Sn₂Mo₂C (space group P6₃/mmc, #194)
functional: r²SCAN
electronic density of states near the Fermi level (within about 0.2 eV): 0.468 states/eV per atom

AlCrHf₄N₂ (space group P-6m2, #187)
functional: AM05
remark: doubtful
electronic density of states near the Fermi level (within about 0.2 eV): 1.031 states/eV per atom

SnCuNi₃Ca₂Si (space group P3m1, #156), lattice fixed to that of Ca₂Ni₃CuSiGe
functional: HSE06
electronic density of states near the Fermi level (within about 0.2 eV): 0.409 states/eV per atom

CrMnP₂ (space group P6₃/mmc, #194), lattice fixed to that of MnWP₂
functional: r²SCAN-L
electronic density of states near the Fermi level (within about 0.2 eV): 0.715 states/eV per atom
spin polarization around the Fermi energy: -20.65 %
highest spin moment of any atom: 2.549 Bohr magnetons

MoPtS₄ (space group C2/m, #12)
functional: r²SCAN+rVV10
electronic density of states near the Fermi level (within about 0.2 eV): 0.503 states/eV per atom

AuAgRhY₃Mg₃ (space group P-6, #174)
functional: PBEsol
electronic density of states near the Fermi level (within about 0.2 eV): 0.839 states/eV per atom

AlSe₂ (space group P-3m1, #164)
functional: HSE06+D3(BJ)
electronic density of states near the Fermi level (within about 0.2 eV): 0.434 states/eV per atom
Fermi velocity averaged over the Fermi surface: 7.574 10⁵ m/s

GaMn₆Ge (space group P4/mmm, #123), +2% isotropic strain within the (100) plane
functional: HSE06
electronic density of states near the Fermi level (within about 0.2 eV): 0.344 states/eV per atom
spin polarization around the Fermi energy: 13.73 %
highest spin moment of any atom: 4.545 Bohr magnetons

Pb₂RuCaO₆ (space group R-3, #148), +3% [1-100] uniaxial strain
functional: r²SCAN+rVV10
electronic density of states near the Fermi level (within about 0.2 eV): 0.206 states/eV per atom
spin polarization around the Fermi energy: 98.16 %
highest spin moment of any atom: 1.328 Bohr magnetons

CoNbTa₂Zr₂ (space group C2/m, #12), +1% [001] uniaxial strain
functional: MS1
electronic density of states near the Fermi level (within about 0.2 eV): 0.725 states/eV per atom

SnW₃ (space group Pm-3n, #223)
functional: SG4
electronic density of states near the Fermi level (within about 0.2 eV): 0.534 states/eV per atom

InBaO₃ (space group Pm-3m, #221)
functional: TPSS
electronic density of states near the Fermi level (within about 0.2 eV): 1.005 states/eV per atom

ZnCo₄Si₃ (space group R3, #146), -2.4% isotropic strain within the (0001) plane
functional: PBEsol
electronic density of states near the Fermi level (within about 0.2 eV): 0.772 states/eV per atom
spin polarization around the Fermi energy: -5.39 %
highest spin moment of any atom: 0.255 Bohr magnetons
energy relative to the unstrained structure: 16.25 meV per atom
avg. in-plane stress (+ = tension): -9.594 GPa

Ga₂LaSi₂ (space group P-3m1, #164)
functional: HSE06
electronic density of states near the Fermi level (within about 0.2 eV): 0.307 states/eV per atom

Al₂Rh₄MnCr (space group P4/mmm, #123)
functional: OFR2
electronic density of states near the Fermi level (within about 0.2 eV): 0.419 states/eV per atom
spin polarization around the Fermi energy: 84.87 %
highest spin moment of any atom: 3.677 Bohr magnetons

Tl2AgSb (space group Amm2), at 2 GPa
functional: PBEsol
electronic density of states near the Fermi level (within about 0.2 eV): 0.339 states/eV per atom
Fermi velocity averaged over the Fermi surface: 8.346 10⁵ m/s

Zn₂AgSc (space group Fm-3m, #225)
functional: PBEsol
electronic density of states near the Fermi level (within about 0.2 eV): 0.366 states/eV per atom
Fermi velocity averaged over the Fermi surface: 5.934 10⁵ m/s
Hill shear modulus: 41.37 GPa
VRH-averaged elastic modulus E: 108.9 GPa
single-crystal elastic constant C11: 122.5 GPa
single-crystal elastic constant C12: 87.16 GPa

OsNiBa₂O₆ (space group Fm-3m, #225)
functional: LDA
electronic density of states near the Fermi level (within about 0.2 eV): 0.688 states/eV per atom
spin polarization around the Fermi energy: 45.70 %
highest spin moment of any atom: 1.506 Bohr magnetons
measured: ordered moment = 2.13 μB (for Ni, 5 K, neutron powder diffraction in 45 kOe)

SnCuPd₂ (space group Fm-3m, #225), lattice fixed to that of Ni₂CuSn
functional: PBEsol+SOC
electronic density of states near the Fermi level (within about 0.2 eV): 0.330 states/eV per atom
Fermi velocity averaged over the Fermi surface: 10.12 10⁵ m/s

Ni₂PdPt₂Fe₅ (space group P4/mmm, #123)
functional: r²SCAN
electronic density of states near the Fermi level (within about 0.2 eV): 0.614 states/eV per atom
spin polarization around the Fermi energy: -54.64 %
highest spin moment of any atom: 3.118 Bohr magnetons

Sc4Ga3Ge (space group Pmm2)
functional: r²SCAN
electronic density of states near the Fermi level (within about 0.2 eV): 0.733 states/eV per atom

WCo2 (space group Fd-3m), no spin
functional: WC
electronic density of states near the Fermi level (within about 0.2 eV): 1.637 states/eV per atom

FeHf₂N (space group P6₃/mmc, #194)
functional: PBEsol+SOC
electronic density of states near the Fermi level (within about 0.2 eV): 0.457 states/eV per atom
highest spin moment of any atom: 1.311 Bohr magnetons
maximum absolute local orbital moment: 0.023 Bohr magnetons

Ni₂LuMgP₂ (space group P-3m1, #164)
functional: r²SCAN
electronic density of states near the Fermi level (within about 0.2 eV): 0.362 states/eV per atom
Hill shear modulus: 49.14 GPa
VRH-averaged elastic modulus E: 128.9 GPa
single-crystal elastic constant C11: 261.3 GPa
single-crystal elastic constant C12: 121.2 GPa
single-crystal elastic constant C13: 62.98 GPa

GaInFe₆B (space group P-6, #174), without spin polarization
functional: BEEF-vdW
electronic density of states near the Fermi level (within about 0.2 eV): 2.130 states/eV per atom
energy relative to the ferromagnetically initialized state: 475.0 meV per Fe atom

CaTi2In4 (space group I4/mmm)
functional: HISS
electronic density of states near the Fermi level (within about 0.2 eV): 0.570 states/eV per atom
Hill shear modulus: 40.53 GPa
VRH-averaged elastic modulus E: 103.3 GPa
single-crystal elastic constant C11: 124.8 GPa
single-crystal elastic constant C12: 64.87 GPa
single-crystal elastic constant C13: 39.33 GPa

C11b AlCr₂, pressure: 2 GPa
functional: optB88-vdW
electronic density of states near the Fermi level (within about 0.2 eV): 0.849 states/eV per atom
Fermi velocity averaged over the Fermi surface: 2.770 10⁵ m/s

PtGe (space group P-6m2)
functional: PBEsol
electronic density of states near the Fermi level (within about 0.2 eV): 0.197 states/eV per atom
Fermi velocity averaged over the Fermi surface: 5.006 10⁵ m/s

BiIn (space group P-6m2, #187), -2% [0001] uniaxial strain
functional: r²SCAN+D3(BJ)
remark: doubtful: the k-mesh, or the interpolation on it, may be too coarse
electronic density of states near the Fermi level (within about 0.2 eV): 0.516 states/eV per atom
energy relative to the unstrained structure: 0.065 meV per atom
uniaxial stress (tension positive): -0.637 GPa

beta-MoB (space group Cmcm), +0.8% uniaxial strain along [010]
functional: PBEsol
remark: doubtful: the k-mesh, or the interpolation on it, may be too coarse
electronic density of states near the Fermi level (within about 0.2 eV): 0.464 states/eV per atom
Fermi velocity averaged over the Fermi surface: 5.686 10⁵ m/s

Pb2Hg3Se2Te3 (space group C2/m)
functional: LDA
electronic density of states near the Fermi level (within about 0.2 eV): 0.130 states/eV per atom

Ti2ZrSe2Te4 (space group P3m1), +1.6% biaxial strain in the (0001) plane, other dimensions held
functional: r²SCAN+SOC
electronic density of states near the Fermi level (within about 0.2 eV): 0.537 states/eV per atom